| compound | space group | functional | average volume per atom [Å3/atom] | observed |
|---|---|---|---|---|
| CeCrBO$_5$ | C2/c | r2SCAN+U | 10.3 | - |
| Zr$_4$BiSbAs$_2$ | P$\bar{6}$m2 | DFT-r2SCAN | 22.8 | - |
| SrNbF$_6$ | R$\bar{3}$m | DFT-r2SCAN | 21.2 | - |
| YHf$_5$ | P$\bar{6}$2m | DFT-r2SCAN | 23.6 | - |
| La$_2$Sb$_5$ | P2$_1$/m | r2SCAN+rVV10 | 32.1 | - |
| IrAu$_4$Zn$_5$ | P4/mmm | DFT-r2SCAN | 15.2 | - |
| Fe$_2$Ni$_6$Ir | C2/m | DFT-r2SCAN | 11.3 | - |
| Sm2CuAs3O | Pnma | DFT-r2SCAN | 19.6 | - |
| Sr$_2$Rh$_3$O$_8$ | C2/m | DFT-r2SCAN | 13.7 | - |
| MnAu$_6$Zn$_5$ | P2/m | DFT-r2SCAN | 15.8 | - |
| Sr$_6$FeRu$_2$O$_{12}$ | C2/m | r2SCAN+U | 13.8 | - |
| Co2As2O7 | Cm | r2SCAN+U | 11.9 | Co2As2O7 (P-1): volume 11.81 Å³/atom (295 K, diffraction) |
| Rb$_2$Ni$_3$F$_8$ | C2/m | r2SCAN+U | 15.9 | - |
| SrPbI$_4$ | P2/m | r2SCAN+rVV10 | 43.8 | - |
| GaNb(PO$_4$)$_2$(SO$_4$) | Cc | DFT-r2SCAN | 13.6 | - |
| Nb$_3$Ni$_{20}$B$_6$ | Fm$\bar{3}$m | DFT-r2SCAN | 10.0 | - |
| Ba2Si3 | Cmcm | DFT-r2SCAN | 27.5 | - |
| CsHgCo$_2$Br$_8$ | R$\bar{3}$ | r2SCAN+U+rVV10 | 30.6 | - |
| Hf$_3$CrCo$_8$ | R3m | DFT-r2SCAN | 13.3 | - |
| Li$_8$PbSn$_2$ | R$\bar{3}$m | DFT-r2SCAN | 18.2 | - |
| Sc$_5$Co$_4$Cu | P4/mmm | DFT-r2SCAN | 15.8 | - |
| CaLa$_2$Co | R$\bar{3}$m | DFT-r2SCAN | 34.7 | - |
| Tl6CdF8 | R-3 | DFT-r2SCAN | 21.3 | - |
| Zr$_2$Ni$_3$Zn$_9$ | C2/c | DFT-r2SCAN | 14.3 | - |